Simulation summary

Task: estimate the GFN1-xTB (tight binding) result for Sn2Ge3Si3 (Cm) (+1% uniaxial strain along [100]).
Answer: E_strained − E_unstrained 0.833 meV per atom and axial stress under uniaxial loading (tensile positive) 0.973 GPa

Q: What does DFT (PBEsol) give for MgCu2SnTe4 (I-4, no. 82) (using the MgCu2GeTe4 cell parameters)?
A: The avg. NN distance rNN is 2.569 Å and the ⟨d⟩ from the Sn site to its 4 NNs is 2.776 Å.

Q: What does DFT (PBEsol) give for h-MgO (P63/mmc) (at 16 GPa)?
A: The lowest zone-centre optic mode frequency (negative when imaginary) is 299.7 cm⁻¹.

Q: What does PET-OMat-S (machine-learned potential) give for In2SbAs (F-43m)?
A: The average volume per atom is 33.1 Å³ per atom.

Task: estimate the RPBE result for Fe4Co (Fmmm) (+6.75% shear strain between [100] and [010]).
Answer: density of states within about 0.2 eV of the Fermi energy 0.759 states/eV per atom, spin polarization P close to the Fermi level 0.91 % and maximum site-projected spin moment 2.449 μB

Task: estimate the HSE06@PBE result for a free-standing 2D crystal of Sn3PbO4 (-0.8% in-plane uniaxial strain perpendicular to the shortest lattice vector) (remark: doubtful).
Answer: valence band maximum below the vacuum level 6.09 eV

Q: What does DFT (PBE) give for In2Ga2P2SbAs (Pmm2, no. 25)?
A: The lattice parameter along the a axis is 4.181 Å, the length of lattice vector b is 4.229 Å, the c is 12.01 Å, the calculated density is 4.910 g cm⁻³ and the avg. NN distance rNN is 2.522 Å.

Q: What does PBE+D3(BJ) give for MoSSe (P-3m1)?
A: The average volume per atom is 18.6 Å³ per atom.

Q: What does DFT (PBEsol) give for NiVO3 (Cmcm, no. 63) (remark: doubtful)?
A: The E_f is -1.71 eV per atom.

Q: What does DFT-LDA give for alpha-tungsten carbide (10 GPa)?
A: The density of states within about 0.2 eV of the Fermi energy is 0.147 states/eV per atom.

Q: What does rev-vdW-DF2 give for Ga2NP (P-6m2)?
A: The average volume per atom is 18.0 Å³ per atom.

Q: What does WC give for MgZnO2 (R-3m, no. 166) (remark: doubtful: it includes the strain energy of another functional's geometry)?
A: The relative energy vs. the C2/m polymorph is 4.08 meV per atom.

Q: What does PET-OMat-S (machine-learned potential) give for molybdenum mononitride (P6_3/mmc, no. 194) (under biaxial strain of +3% in the (0001) plane)?
A: The E_strained − E_unstrained is 36.10 meV per atom and the mean in-plane stress (negative in compression) is 17.98 GPa.

Q: What does WC give for Mn6AlBSb (P-6, no. 174) (↑↓↑↓ spin stacking of (0001) planes) (remark: doubtful: it includes the strain energy of another functional's geometry)?
A: The E − EFM (FM-initialized reference) is -1.86 meV per Mn atom.

Task: estimate the WC result for LiNbO3-type magnesium metasilicate (remark: doubtful: it includes the strain energy of another functional's geometry).
Answer: E_f -2.69 eV per atom
Measurements on MgSiO3 (I) find a formation enthalpy of -1548.9 kJ/mol (298.15 K, HF solution calorimetry).

Task: estimate the DFT (PBEsol) result for vacancy-ordered double perovskite rubidium hexaiodopalladate.
Answer: lattice parameter along the a axis 11.04 Å, calculated density 5.124 g cm⁻³, avg. NN distance rNN 2.952 Å, minimum distance from Rb to its nearest neighbors 3.905 Å and maximum distance from Rb to its first-shell neighbors 3.905 Å
Experiment gives it a = 11.185 Å (experimental value quoted from Schüpp et al.).

Q: What does PET-OMat-S (machine-learned potential) give for Hf3Ge2 (P4/mbm, no. 127)?
A: The E_f is -0.69 eV per atom.

Q: What does r²SCAN+D3(BJ) give for Mg3Se2Te (P-3m1)?
A: The theoretical direct band gap is 2.126 eV.

Q: What does DFT (PBE) give for CoAg2Al (P3m1) (at 15 GPa)?
A: The density of states within about 0.2 eV of the Fermi energy is 0.571 states/eV per atom, the average electron speed at the Fermi level is 4.393 10⁵ m/s, the spin polarization P close to the Fermi level is -22.47 % and the maximum site-projected spin moment is 0.831 μB.

Q: What does B3LYP give for Al3As2Sb (I-4m2, no. 119) (under biaxial strain of +2% in the (001) plane)?
A: The theoretical direct band gap is 2.252 eV.

Q: What does PBE+U give for Cs2Mn3O4 (C2/c, no. 15)?
A: The maximum site-projected spin moment is 4.520 μB.

Q: What does DFT (PBEsol) give for hexagonal molybdenum phosphide?
A: The lowest zone-centre optic mode frequency (negative when imaginary) is 409.9 cm⁻¹.

Q: What does DFT (r2SCAN) give for Mg2SnSiO6 (R3, no. 146)?
A: The theoretical E_gap is 4.40 eV.

Q: What does DFT (PBEsol) give for double perovskite Cs2AgInF6 (Fm-3m)?
A: The calculated density is 5.480 g cm⁻³, the avg. NN distance rNN is 2.338 Å, the lattice parameter along the a axis is 9.005 Å and the ⟨d⟩ from the Ag site to its 6 NNs is 2.418 Å.

Task: estimate the SevenNet-0 (machine-learned potential) result for scandium aluminate (R-3, no. 148) (R3 chemical order, 36% hetero-pairs).
Answer: E_f -3.22 eV per atom

Task: estimate the SevenNet-l3i5+D3(BJ) (machine-learned potential) result for LaBiAl2O6 (P4/mmm) (remark: without LO-TO splitting).
Answer: highest Γ-point phonon frequency 704 cm⁻¹

Q: What does DFT (PBE) give for Mg3NiBi (P4_2/mnm, no. 136)?
A: The lattice parameter along the a axis is 10.61 Å and the c is 3.827 Å.

Task: estimate the HSE06@PBE result for GaAlO3 (R-3, no. 148) (under biaxial strain of +0.8% in the (0001) plane).
Answer: theoretical direct band gap 5.384 eV
When GaAlO3 (alloy, R-3c) is measured, the band gap is 6.45 eV (film, XPS energy-loss onset).

Q: What does DFT (PBEsol) give for BaPb (Cmcm, no. 63)?
A: The density of states within about 0.2 eV of the Fermi energy is 0.438 states/eV per atom and the average electron speed at the Fermi level is 3.835 10⁵ m/s.

Q: What does SevenNet-0 (machine-learned potential) give for In2Y3Al3N8 (Cm)?
A: The lowest zone-centre optic mode frequency (negative when imaginary) is 54.54 cm⁻¹.

Q: What does HSE06@PBE give for Sn2S3Se (Cm, no. 8)?
A: The theoretical E_gap is 1.70 eV.

Task: estimate the WC result for Ba2YInSe5 (Cmc2_1, no. 36) (remark: doubtful: it includes the strain energy of another functional's geometry).
Answer: E_f -1.66 eV per atom